When Cu2CdSnSe2S2 [C2] is calculated with r2SCAN+rVV10, the magnetic moment is 0.00 μ_B/atom.
When Zr8C4N3 [C2/m] is calculated with r2SCAN+rVV10, the heat of formation is -1.43 eV atom⁻¹.
When Y4GaS3 [I4/mmm] is calculated with isotropic Eliashberg theory in r2SCAN, the isotropic Migdal–Eliashberg critical temperature is 0.0 K.
We ran Boltzmann equation in the hybrid HSE06, with Hg's mass set to 112.4 on ordered Hg0.5Cd0.5Se0.5S0.5 [R3m] (temperature: 300, mass of: Hg, mass: 112.4) and found that its HSE06 Boltzmann-transport mean phonon thermal conductivity at 300 K with mass substitution on one element is 2.73 W m⁻¹ K⁻¹, its lattice thermal conductivity along the most conductive direction at 300 K from the Boltzmann transport equation (HSE06, atomic mass of one element changed) is 2.82 W m⁻¹ K⁻¹, its smallest principal value of the HSE06 BTE lattice thermal conductivity tensor at 300 K with the mass of one element artificially altered is 2.56 W m⁻¹ K⁻¹, its κph along the most conductive direction divided by κph along the least conductive at 300 K (Peierls–Boltzmann equation, HSE06, one element's mass artificially changed) is 1.10, its isotopically pure κ_lat at 300 K (orientational average, phonon BTE, HSE06, mass substitution on one element) is 2.75 W m⁻¹ K⁻¹ and its average phonon linewidth-to-frequency ratio at 300 K from the HSE06 Boltzmann transport equation with the mass of one element altered is 4.25 %.
When La4Sb3S [P2/c] is calculated with r2SCAN+rVV10, the unscreened plasma frequency along a is 3.01 eV, the Drude plasma frequency for E ∥ b is 2.97 eV, the unscreened plasma frequency along c is 3.03 eV and the max. eigenvalue of the ωp tensor is 3.19 eV.
We ran r2SCAN+rVV10 on Cu2TeS2 [C2/m] and found that its theoretical density is 5.88 g/cc, its energy above the convex hull of competing phases is 234 meV/atom, its cohesion energy is 3.38 eV atom⁻¹ and its N(EF) is 0.23 per eV per atom.
We ran r²SCAN on ScHfSbO6 [P312] (temperature: 300, grain: 20) and found that its largest eigenvalue of κ_lat (r2SCAN, phonon BTE, T = 300 K) is 7.45 W m⁻¹ K⁻¹, its isotropic average of the lattice thermal conductivity tensor at 300 K without isotopic disorder (phonon Boltzmann equation, r2SCAN meta-GGA) is 7.19 W m⁻¹ K⁻¹, its relative weight of four-phonon processes in the scattering of heat-conducting phonons at 300 K (r2SCAN Boltzmann transport) is 3.5 %, its phonon mean free path at which the normalized cumulative κL reaches 0.5 (BTE with r2SCAN, T = 300 K) is 37.0 nm, its r2SCAN-BTE κl ∥ a at 300 K is 7.45 W m⁻¹ K⁻¹ and its phonon thermal conductivity along b at 300 K from r²SCAN Boltzmann transport calculations is 7.45 W m⁻¹ K⁻¹.
We ran Boltzmann equation in r2SCAN+rVV10, with S's mass set to 79 on AgZnGaS3 [Cm] (temperature: 300, mass of: S, mass: 79.0) and found that its directionally averaged κL at 300 K from the r2SCAN phonon BTE with one element's mass altered is 2.72 W m⁻¹ K⁻¹, its r2SCAN Boltzmann-transport lattice thermal conductivity κl along the best-conducting direction at 300 K after mass substitution on one element is 3.26 W m⁻¹ K⁻¹, its κ_lat along the lowest-conductivity axis (T = 300 K, BTE, r²SCAN, mass of one atomic species changed) is 2.40 W m⁻¹ K⁻¹, its ratio of κph along the most conductive direction to that along the least conductive at 300 K with one element assigned a different mass (Boltzmann transport, r²SCAN meta-GGA) is 1.35, its orientationally averaged lattice thermal conductivity κl at 300 K with monoisotopic elements and mass substitution on one species (Peierls–Boltzmann equation, r2SCAN) is 2.74 W m⁻¹ K⁻¹ and its mean fractional linewidth ⟨Γ/ω⟩ at T = 300 K from the phonon BTE (r2SCAN, one element assigned a different mass) is 2.79 %.
We ran r²SCAN on Sr2PdCu [P21/m] and found that its minimum over directions of the r2SCAN phonon-limited resistivity ρ at 300 K is 8.88 μΩ·cm.
Experiment gives Na4Si23 (Pm-3n) a volume of 19.63 Å³/atom (diffraction). We ran r²SCAN on Na4Si23 [Pm-3n] and found that its V/N is 19.6 Å³/atom.
We ran r²SCAN on Zr6CoAs2 [P-62m] and found that its V/N is 19.4 Å³/atom.
When Y2Co3Al9 [Cmcm] is calculated with r²SCAN, the calculated E_gap is 0.00 eV.
When a (010)-oriented Sr2FeAl3O8 surface [P21] is calculated with r2SCAN+U, the surface energy γ is 1.42 J/m2.
We ran strained cells' levels (r2SCAN, without spin-orbit coupling) on LaGaSe2 [R-3m] (temperature: 600, bands: hse06, carriers: holes, doping: 19) and found that its hole deformation potential is 2.9 eV.
We ran r²SCAN on Cu3Be [P4/mmm] and found that its spectral width of the hyperbolic region is 0.00 eV, its chroma is 11, its CIE 1976 lightness (L*) is 91, its a* (redness/greenness) is 3, its b* color value (+ yellow, − blue) is 10 and its minimum plasma frequency over polarization directions is 8.46 eV.
We ran r²SCAN on stannite-type CuZn2InSe4 and found that its compression modulus is 63 GPa.
Measurements on LaSi2 (I41/amd) find a resistivity of 236 μΩ cm (tetragonal). When alpha-ThSi2-type LaSi2 is calculated with phonons alone in r2SCAN, at 300 K, the electron MFP at 300 K (r²SCAN, incl. SOC correction if any) is 7.1 nm and the phonon contribution to the electrical resistivity at 300 K is 22.61 μΩ·cm.
When Ca2Pt7HgP3 [I-4m2] is calculated with r²SCAN, the compression modulus is 161 GPa.
When a (101)-oriented InSbSe surface [Pnma] is calculated with r2SCAN+rVV10, the surface energy γ is 0.48 J/m2.
When CsGaS2-mC16 [C2/c] is calculated with r²SCAN, the largest eigenvalue of κ_lat (r2SCAN, phonon BTE, T = 300 K) is 3.56 W m⁻¹ K⁻¹.
When MoCuZn2 [P4/mmm] is calculated with r²SCAN, the compression modulus is 165 GPa.
We ran r2SCAN+rVV10 on Y3Bi2Te [P-3m1] (wavelength: 1340, thickness: 10) and found that its minimum plasma frequency over polarization directions is 3.34 eV, its second-highest principal plasma energy divided by the highest is 1, its reflectivity at 1340 nm is 51 %, its −ε′/ε″ (1340 nm) is 0.91, its CIE 1976 lightness (L*) is 68 and its a* (redness/greenness) is -3.
We ran r²SCAN on Sc2GeTe [R-3m] and found that its spin polarization of the current (negative for minority spin) is 0.00 %, its smallest principal value of the plasma frequency tensor is 2.07 eV, its max. eigenvalue of the ωp tensor is 2.23 eV, its resistivity–mean free path product is 60.0 10⁻¹⁶ Ω m², its minimum ρλ over the transport axes is 57.7 10⁻¹⁶ Ω m² and its worst-axis ρλ product is 65.3 10⁻¹⁶ Ω m².
When AgZnGaTe3 [I-42d] (temperature: 300, grain: 20) is calculated with HSE06, the HSE06 lattice thermal conductivity κ_lat in the c direction at 300 K from the phonon Boltzmann equation is 2.55 W m⁻¹ K⁻¹.
We ran r2SCAN+rVV10 on a (010)-oriented InGa2Sb3 surface [Cc] and found that its IP is 4.68 eV.
When SiTe [Cmc21] is calculated with HSE06+D3 (remark: relaxed again to a b axis 6% shorter than its try's), the ω_max(Γ) in HSE06 without LO-TO splitting is 548 cm⁻¹, the HSE06 intensity of the strongest IR band as a share of the total IR intensity is 73 %, the integrated molar absorption coefficient of the strongest IR line at the HSE06 level is 182 km/mol per formula unit, the volume-normalised total infrared band strength at the HSE06 level is 4.70 km/mol per Å³ and the HSE06 frequency of the most intense IR mode is 323 cm⁻¹.
We ran r2SCAN+rVV10 on BaNiO3-type BaTiSe3 and found that its unscreened plasma frequency along a is 1.02 eV, its Drude plasma frequency for E ∥ b is 1.02 eV, its unscreened plasma frequency along c is 1.78 eV and its max. eigenvalue of the ωp tensor is 1.78 eV.
We ran optB86b-vdW on La4IrSe3 [Cmmm] and found that its magnetic moment is 0.00 μ_B/atom.
We ran r²SCAN on V2WCr [F-43m] and found that its compression modulus is 244 GPa.
When RuSi (phase not stated) is measured, the formation enthalpy is -67 kJ/mol (298 K). When FeSi-type RuSi is calculated with r²SCAN, the heat of formation is -0.65 eV atom⁻¹.
When MgHgZn2S4 [I-4] is calculated with HSE06, the V/N is 22.0 Å³/atom.
We ran r²SCAN on MnPtZn2 [Fm-3m] and found that its magnetic moment is 0.97 μ_B/atom.